First-principles data

compound & symmetry & case & functional & remark & total magnetic moment per atom [μB/atom] & expt. \\
\hline
Mg2YCo2 & I4/mmm & - & r2SCAN meta-GGA & - & 0.53 & - \\
Gd2AsN & P4/mmm & - & WC & - & 3.49 & - \\
Hf$_{2}$MoS$_{4}$Se$_{4}$Ta & #12 & - & rVV10 & not the ground state & 0.18 & - \\
CrIr$_{3}$ intermetallic & #221 & +0.75% equibiaxial strain in (110) & r2SCAN meta-GGA & - & 0.34 & - \\
Mo$_{2}$Ru$_{3}$Ni intermetallic & #187 & applied [11$\bar{2}$0]–[1$\bar{1}$00] shear of +6.75% & r2SCAN meta-GGA & - & 0.14 & - \\
NaScMnCl$_{6}$ (sodium scandium manganese chloride) & #149 & - & HSE06 hybrid DFT & - & 0.56 & - \\
As$_{2}$Ba$_{2}$MnO$_{2}$Zn$_{2}$ & #139 & -0.5% equibiaxial strain in (001) & r2SCAN+rVV10 & - & 0.54 & - \\
FRuS & #156 & - & optB86b-vdW & - & 0.16 & - \\
L12 FePd$_{3}$ & - & +3% equibiaxial strain in (110) & DFT-LDA & - & 1.05 & unstrained FePd3 (Pm-3m): saturation moment per atom 1.147 μB (experimental moment per unit cell) \\
Ti2MnVPt4 & Cmmm & - & DFT (PBEsol) & doubtful & 0.30 & - \\
CrCu$_{3}$ intermetallic & #225 & - & AM05 & not the ground state & 0.86 & - \\
NbRhCoNi$_{3}$ intermetallic & #160 & - & r2SCAN meta-GGA & not the ground state & 0.53 & - \\